Calculated properties

ordered Si<sub>0.5</sub>Ge<sub>2.5</sub>N<sub>4</sub> (Pm, #6) (sheared by +1.8% between the [001] and [010] axes) was studied in GW (G₀W₀@r²SCAN), where its theoretical smallest valence-to-conduction band gap at the same k-point equals 4.628 eV.
Within r²SCAN+D3(BJ), Zr<sub>4</sub>N<sub>4</sub>BrClI<sub>2</sub> (C2, #5) is found to have a ΔE vs. Fmm2 order of -8.900 meV per atom.
Cu3As2O8 (P-1) was studied in DFT-PBEsol (remark: not the ground state), where its largest on-site spin moment equals 0.540 μ_B.
Within PET-MAD-S 1.6 (machine-learned potential), yttrium disilicate (Fd-3m, #227) (-0.5% uniaxial strain parallel to [110]) is found to have a strain energy of 0.273 meV per atom and a uniaxial stress (tension positive) of -1.784 GPa.
Sb<sub>2</sub>AsS<sub>2</sub> (C2/m, #12) was studied in HSE06+D3, where its V/N equals 24 A^3/atom. In experiments on it, the volume is 24.04 Å³/atom (diffraction).
Within MACE-MPA-0+D3(BJ) (machine-learned potential), Zn<sub>7</sub>S<sub>3</sub>Se<sub>4</sub> (Imm2, #44) (ε<sub>biax</sub> = -1% in the (001) plane) is found to have a strain energy of 0.960 meV per atom and a ⟨σ<sub>∥</sub>⟩ (tension positive) of -0.731 GPa.
Al<sub>5</sub>Sb<sub>3</sub>Se<sub>3</sub> (Pmm2, #25) (+0.8% uniaxial strain parallel to [010]) was studied in HLE17, where its electron effective mass m* equals 0.23 m_0.
Within DFT-PBEsol, Cu<sub>7</sub>PtAu (Imm2, #44) ((100) in-plane biaxial strain of +2.4%, no out-of-plane cell relaxation) is found to have a DOS near E<sub>F</sub> (about ±0.2 eV) of 0.340 states/eV per atom, a strain energy of 15.66 meV per atom and a ⟨σ<sub>∥</sub>⟩ (tension positive) of 8.248 GPa.
CsPbBr3 (P4/mbm) (+2.4% biaxial strain in the (001) plane, other dimensions held) was studied in BEEF-vdW, where its harmonic mean of the directional hole effective masses equals 0.253 m_0. Experiment gives unstrained CsPbBr3 (Pnma) a hole mass of 0.24 m_e (single crystal, angle-resolved photoelectron spectroscopy).
Within r²SCAN-L, Y<sub>2</sub>PtZn (P4/mmm, #123) is found to have a V/N of 22 A^3/atom.
Nb4Ir3Pt (P2/m) (at 2.5 GPa) was studied in DFT-r2SCAN, where its V/N equals 16 A^3/atom.
Within r²SCAN+D3(BJ), Mo3ReS6Te2 (Imm2) (-1.5% biaxial strain in the (010) plane) is found to have a cell parameter a of 3.179 Å, a lattice parameter b of 26.13 Å, a lattice parameter c of 5.535 Å, a density of 6.657 g/cm3, a mean nearest-neighbour (NN) spacing of 2.446 Å and a shortest Re nearest-neighbour distance of 2.402 Å.
Within SG4, In<sub>4</sub>Ga<sub>2</sub>Sb<sub>3</sub>As<sub>3</sub> (P-4m2, #115) is found to have a ΔE<sub>f</sub> of -0.1 eV atom⁻¹.
Within rev-vdW-DF2, HgSnS (Cmcm, #63) (pressurized to 1.5 GPa) is found to have a V/N of 25 A^3/atom.
zinc-blende gallium nitride was studied in DFT-PBEsol, where its static dielectric constant ε<sub>0</sub> equals 11. Experiment gives it a static permittivity of 9.4 (zincblende, 300 K).
CdZnSe2 (P3m1) was studied in Stillinger-Weber (force field) (remark: without LO-TO splitting), where its highest optical phonon frequency at Γ equals 318 cm⁻¹.
Within DFT-PBEsol, HfZr<sub>2</sub>SiC<sub>4</sub> (P3m1, #156) (pressurized to 10 GPa) is found to have a harmonic mean of the directional hole effective masses of 1.137 m_0.
Within WC, LaCdIn<sub>2</sub>Al<sub>4</sub> (P4/mmm, #123) is found to have a DOS near E<sub>F</sub> (about ±0.2 eV) of 0.356 states/eV per atom.
Within PBEsol+DMFT, CoPd<sub>5</sub> (Cmmm, #65) (pressurized to 7.5 GPa) is found to have a largest long-lived d-shell local moment in the paramagnetic state of 1.914 μ_B and a largest instantaneous d-shell magnetic moment of 2.010 μ_B.
KAlSeS (P-1, #2) (P-1 atomic arrangement with 43% mixed pairs) was studied in DFT-PBEsol, where its harmonic mean of the directional hole effective masses equals 1.171 m_0 and its ΔE vs. C2 order equals -1.189 meV per atom.
Within SevenNet-l3i5 (machine-learned potential), CsPdO<sub>6</sub>I (P312, #149) is found to have a ΔE<sub>f</sub> of -0.6 eV atom⁻¹.
Within HSE06+D3, C<sub>4</sub>H<sub>9</sub>N (P2<sub>1</sub>/c, #14) (sheared by +2.25% between the [100] and [010] axes) is found to have a strain energy of 0.092 meV per atom and a τ<sub>shear</sub> of 0.140 GPa.
ordered Hf<sub>0.75</sub>Zr<sub>0.25</sub>O<sub>2</sub> (Amm2, #38) (ε<sub>biax</sub> = +2% in the (001) plane) was studied in GW (G₀W₀@HSE06), where its theoretical bandgap equals 6.2 eV.
AlTaNi2 (P4/mmm) was studied in HSEsol, where its DOS near E<sub>F</sub> (about ±0.2 eV) equals 0.470 states/eV per atom.
Within DFT-PBEsol, HfIr<sub>6</sub>Sn (Cmmm, #65) (chemically ordered, Cmmm) is found to have a DOS near E<sub>F</sub> (about ±0.4 eV) of 0.781 states/eV per atom and a ΔE vs. P4/mmm order of 23.36 meV per atom.
CsIBr2 (P63/mmc) was studied in WC, where its harmonic mean of the directional hole effective masses equals 1.734 m_0, its C<sub>11</sub> equals 9.86 GPa, its C<sub>12</sub> equals 7.19 GPa, its C<sub>13</sub> equals 6.29 GPa and its C<sub>33</sub> equals 9.47 GPa.
Cu2ZnGeS2Te2 (C2) was studied in DFT-HSE06, where its theoretical bandgap equals 1.0 eV.
FrRb<sub>2</sub>TaTe<sub>4</sub> (I-42m, #121) was studied in PET-MAD-S 1.6 (machine-learned potential), where its ΔE<sub>f</sub> equals -1.0 eV atom⁻¹.
In<sub>2</sub>Al<sub>4</sub>P<sub>3</sub>Bi<sub>3</sub> (P3m1, #156) was studied in WC, where its theoretical bandgap equals 0.0 eV.
BiSF (P4/nmm, #129) (at the lattice parameters of YSF) was studied in PET-OMAD-S+D3(BJ) (machine-learned potential), where its K<sub>0</sub> equals 174 GPa.
Within SevenNet-l3i5 (machine-learned potential), Y<sub>2</sub>ScAlO<sub>6</sub> (R-3, #148) (-0.8% uniaxial strain parallel to [0001]) is found to have a strain energy of 0.500 meV per atom and a uniaxial stress (tension positive) of -1.723 GPa.
RbAlSbH (P63mc) was studied in DFT-PBEsol, where its harmonic mean of the directional hole effective masses equals 0.261 m_0, its modulus of rigidity (Hill average) equals 17.90 GPa, its aggregate Young's modulus Y (VRH) equals 44.24 GPa, its C<sub>11</sub> equals 62.66 GPa and its C<sub>12</sub> equals 24.15 GPa.